Calculated properties

r²SCAN predicts that NaN (Immm, #71) has a volume of 15 Å³/atom.

r²SCAN+rVV10 predicts that RbHI$_{2}$ (I4/mcm, #140) has a density of 3.88 g/cm³, an energy above competing phases of 9 meV/atom and a cohesive energy of 2.37 eV/atom.

r²SCAN+rVV10 predicts that SrMg$_{2}$N$_{2}$ (P6$_{3}$/mmc, #194) has a volume of 14 Å³/atom.

DD-r²SCANH with spin-orbit coupling gives PbGa$_{2}$S$_{4}$ (I4, #79) a calculated band gap of 2.7 eV. As measured, PbGa2S4 (orthorhombic, Fddd) has a band gap of 2.67 eV.

HSE06 gives Bi(HF$_{2}$)$_{3}$ (Pm-3, #200) an electronic permittivity of 2.76, a lowest optical vibration at Γ of -132 cm⁻¹ and a highest vibration at Γ, with the longitudinal shift of 1792 cm⁻¹.

a calculation of effective masses (r²SCAN on HSE06's structure, without spin-orbit coupling) predicts that CuHgAlS$_{3}$ (Pmm2, #25) has a mean hole mass of 0.61 mₑ, a density-of-states mass of the electrons of 0.15 mₑ, an electron mass in the lightest direction of 0.11 mₑ, an electron mass in the heaviest direction of 0.22 mₑ, an electrons' distance to the next band at their edge of 1.60 eV and a density-of-states mass of the holes of 1.68 mₑ.

r²SCAN+rVV10 gives CaMg$_{2}$Sb$_{2}$ (P-3m1, #164) a volume of 28 Å³/atom. As measured, it has a volume of 28.51 Å³/atom (diffraction).

HSE06 predicts that AgMoO$_{2}$(AsO$_{4}$) (P2$_{1}$2$_{1}$2$_{1}$, #19) has a calculated least direct gap of 3.39 eV.

r²SCAN+rVV10 predicts that NdN (neodymium(III) nitride) (Fm-3m, #225) has a density of 7.70 g/cm³ and an energy above competing phases of -265 meV/atom. Experiment gives it a density of 7.7 g/cm³ (X-ray density).

HSE06 predicts that HgPO3Br (P21) has a calculated band gap of 3.5 eV.

HSE06+D3 gives NaLiCO$_{3}$ (sodium lithium carbonate) (P-62m, #189) a calculated least direct gap of 6.41 eV, a density of 2.33 g/cm³ and an energy above competing phases of 14 meV/atom.

r²SCAN predicts that KLi$_{2}$Sb (Fm-3m, #225) has a hole mass in the heaviest direction of 0.438 mₑ, a holes' distance to the next band at their edge of 0.00 eV and a greatest mass of either carrier in any direction of 0.48 mₑ.

r²SCAN gives InPaO4 (R-3m) a calculated least direct gap of 3.33 eV.

r²SCAN+rVV10 predicts that Ga$_{5}$Sn$_{2}$As$_{7}$I$_{2}$ (Imm2, #44) has a hole mass in the heaviest direction of 5.35 mₑ, a holes' distance to the next band at their edge of 0.08 eV, an electrons' least distance to the next band, among the states near their edge of 0.41 eV, a holes' least distance to the next band, among the states near their edge of 0.01 eV and a mean electron mass within the layers of 0.12 mₑ.

PBE against the same structure predicts that SrPtGe (Pnma, #62) (compare: structure) has an energy in PBE above the lower structure in its try's report of 106 meV per atom.

r²SCAN predicts that InGaO$_{3}$ II has a formation energy of -2.0 eV/atom.

r²SCAN predicts that Pb2MgWO6 (Fm-3m) has a density of 9.42 g/cm³, an energy above competing phases of 16 meV/atom and a cohesive energy of 5.32 eV/atom. In experiments on Pb2MgWO6 (C2221), the density is 9190 kg/m³.

r²SCAN predicts that Ca$_{2}$N (calcium subnitride) (R-3m, #166) has a net magnetic moment of 0.0 μB/atom.

HSE06 predicts that BiSeI (Pnma) has a calculated band gap of 2.2 eV. When BiSeI (Pnma) is measured, the band gap is 1.3 eV (experimental value quoted from Springer Materials).

HSE06 gives BaMg(O$_{2}$)$_{2}$ (I4$_{1}$/amd, #141) a calculated least direct gap of 4.48 eV.

r²SCAN predicts that Ca2BN2 (I4/mmm) has a volume of 14 Å³/atom.

r²SCAN+rVV10 predicts that Cd(NO$_{3}$)Cl (Pnma, #62) has a net magnetic moment of 0.0 μB/atom.

r²SCAN predicts that Li2GeO3 (Cmc21) has a hydrostatic piezoelectric coefficient of 1.3 pC/N, a least principal strain coefficient in a field along the polar axis of -5.7 pC/N, a largest piezoelectric shear coefficient of 13.7 pC/N and a largest coupling of a shear thickness vibration of 11.5 %.

PBEsol predicts that YScIr$_{2}$ (P4/mmm, #123) has a logarithmic mean energy of the phonons that couple of 12.1 meV and a product of λ and the phonons' mean square energy of 29 meV².

r²SCAN+rVV10 predicts that HfBCl (R3m, #160) has a volume of 15 Å³/atom.

r²SCAN gives KTlCl$_{2}$ (I4/mmm, #139) an electronic permittivity of 3.74.

HSE06 gives CuGaGe$_{2}$P$_{4}$ (I-42m, #121) a calculated least direct gap of 0.95 eV.

DD-r²SCANH with spin-orbit coupling predicts that KLaSn$_{2}$O$_{6}$ (Pmn2$_{1}$, #31) has an excess of the least direct gap over the band gap by DD-r2SCANH of 0.04 eV.

r²SCAN+D4 gives AsTe2O6F (Pmn21) a net magnetic moment of 0.0 μB/atom.

r²SCAN, from the optical spectrum predicts that Ti4AlSiC2 (P-6m2) has a plasma energy of the free electrons of 3.63 eV.

r²SCAN predicts that Nb$_{2}$BeBP (P-6m2, #187) has a formation energy of -0.9 eV/atom.

PBE gives Rb$_{2}$GeAs$_{2}$ (Ibam, #72) a volume of 35 Å³/atom.